First-principles data

According to WC, Al4AuCu3 (P4/mmm, #123) has a mean density of states in a window of roughly ±0.2 eV centred on EF of 0.307 states/eV per atom. According to r²SCAN+D3(BJ), 2H-niobium disulfide (+3% [11-20] uniaxial strain, lateral dimensions fixed) has a min. optical phonon freq. at Γ (imag. as negative) of 32.38 cm⁻¹. According to DFT-PBEsol, RuMgTe (F-43m, #216) (remark: without LO-TO splitting) has a highest-frequency Γ mode without LO–TO splitting of 247 cm⁻¹. According to DFT (LDA), In2ZnCu2S5 (Cm, #8) (remark: doubtful: it includes the strain energy of another functional's geometry) has a formation enthalpy of -0.63 eV/atom. At the DFT-PBEsol level, Al3CuAs2Se2 (P-4m2, #115) shows a min. optical phonon freq. at Γ (imag. as negative) of 55.88 cm⁻¹. At the HISS level, Zn3V2O8 (zinc orthovanadate) (P-1, #2) shows a theoretical min. direct gap of 5.226 eV, a hole eff. mass (directional harmonic avg.) of 1.991 m0, a modulus of rigidity (Hill average) of 33.93 GPa, an E_VRH of 88.75 GPa, a Voigt-Reuss-Hill Poisson ratio ν_VRH of 0.308 and a polycrystalline longitudinal elastic wave velocity vl of 5.268 km/s. Experiment gives Zn3V2O8 (Cmce) a band gap of 2.96 eV (powder, UV-vis absorption edge with integrating sphere). According to PET-MAD-S 1.6 (machine-learned potential), Pd8Zr3Hf (Immm, #71) has a formation enthalpy of -0.80 eV/atom. According to DFT-PBEsol, Ga2Sr3O6 (I4/mmm, #139) has a hole eff. mass (directional harmonic avg.) of 1.074 m0, a modulus of rigidity (Hill average) of 57.00 GPa, an E_VRH of 148.1 GPa, an elastic stiffness constant C11 of 179.2 GPa and an elastic stiffness constant C12 of 136.6 GPa. At the TASK level, PbNaCl3 (Pm, #6) (remark: doubtful) shows a hole eff. mass (directional harmonic avg.) of 1.778 m0. According to DFT-r2SCAN, PtNiRu2O8 (Immm, #71) (same cell size and shape as Ru2PdPtO8) has a theoretical bandgap energy of 0.00 eV. At the r²SCAN+D4 level, rock-salt strontium oxide shows a mean high-frequency relative permittivity of 3.519, an isotropically averaged refractive index n(λ → ∞) of 1.876 and an extraordinary minus ordinary refractive index of 0.000. In experiments on it, the electronic permittivity is 3.46 (rocksalt) and the refractive index is 1.871 (at 589 nm). According to DFT-HSE06, GaIn2AlO4F4 (Cm, #8) has a modulus of rigidity (Hill average) of 37.34 GPa, an E_VRH of 101.7 GPa, a highest zone-center phonon frequency of the computed cell of 757.3 cm⁻¹, a Voigt-Reuss-Hill Poisson ratio ν_VRH of 0.361, a polycrystalline longitudinal elastic wave velocity vl of 5.976 km/s and a vt (polycrystal) of 2.784 km/s. According to MACE-MPA-0 (machine-learned potential), YTiC (P4/nmm) has a formation enthalpy of -0.20 eV/atom. At the DFT-PBEsol level, Ir (iridium) (biaxially strained by -1.6% in the (111) plane) shows an electron-phonon resistivity at 300 K of 3.9 μΩ cm. When unstrained Ir (fcc, Fm-3m) is measured, the resistivity is 5.3 μΩ cm (273 K). At the r²SCAN+SOC level, Ag2AuPt (P-6m2, #187) shows a theoretical bandgap energy of 0.00 eV. At the OFR2 level, GaAlMg6 (P4/mmm, #123) shows a mean density of states in a window of roughly ±0.2 eV centred on EF of 0.413 states/eV per atom.